Computed values

Q: What does HSE06 hybrid DFT give for rhombohedral GaAlPSe in R3m?
A: The computed energy band gap is 1.9 eV.

Q: What does r2SCAN meta-GGA give for K5NO4(NO3)2 in Imm2?
A: The ΔH_f is -1.1 eV atom⁻¹.

Task: estimate the r2SCAN meta-GGA result for Si: the Si(001) surface with 3 Si added, structure 254ee4.
Answer: E_rel (start = 0) 0.43 eV

Task: estimate the PET-MAD (on structures that it relaxed, not DFT) result for a (110) slab of orthorhombic GdCu2 in Imma.
Answer: dissociative adsorption barrier of gas-phase NH3 (MLIP, on MLIP-relaxed structures) 0.00 eV and dissociation barrier of adsorbed NH3 (MLIP, on MLIP-relaxed structures) 0.58 eV

Q: What does r2SCAN meta-GGA give for rhombohedral YInSe2 in R-3m?
A: The total (electronic + ionic) dielectric constant is 33.

Q: What does our DFT code (PBEsol) give for HfO2: monoclinic HfO2 with 3 C and 1 Ti added, and 1 Hf and 1 O removed, in charge state +2, structure 846b5d?
A: The E_rel (start = 0) is -2.75 eV.

Q: What does r2SCAN meta-GGA give for hexagonal strontium hydroxychloride in P63mc?
A: The crystallographic density D_x is 3.13 g/cm3, the energy relative to the most stable decomposition products is -49 meV per atom and the cohesive energy of the solid is 4.42 eV atom⁻¹.

Task: estimate the r²SCAN+rVV10 result for tetragonal CeThO4 in P4/mmm.
Answer: crystallographic density D_x 8.67 g/cm3, energy relative to the most stable decomposition products 9 meV per atom and cohesive energy of the solid 7.68 eV atom⁻¹

Task: estimate the r2SCAN meta-GGA result for cubic BaZrO3 in Pm-3m.
Answer: volume per atom 15 Å³/atom
Experimentally, it has a volume of 14.73 Å³/atom (diffraction).

Task: estimate the r²SCAN+rVV10 result for tetragonal ZnWS4 in I-4.
Answer: crystallographic density D_x 4.38 g/cm3, energy relative to the most stable decomposition products 247 meV per atom and cohesive energy of the solid 4.27 eV atom⁻¹

Task: estimate the GGA-PBE result for SrPtGe in Pnma.
Answer: computed energy band gap 0.0 eV

Q: What does VASP (PBEsol) give for GaAs with 40% GaP, doped with 10^18 cm⁻³ Be and 10^18 cm⁻³ N, grown at 600 °C with anion share 0.7?
A: The log₁₀ of the free-hole density n_h in cm⁻³ is 17.92 and the dopant supersaturation is 0.769 eV.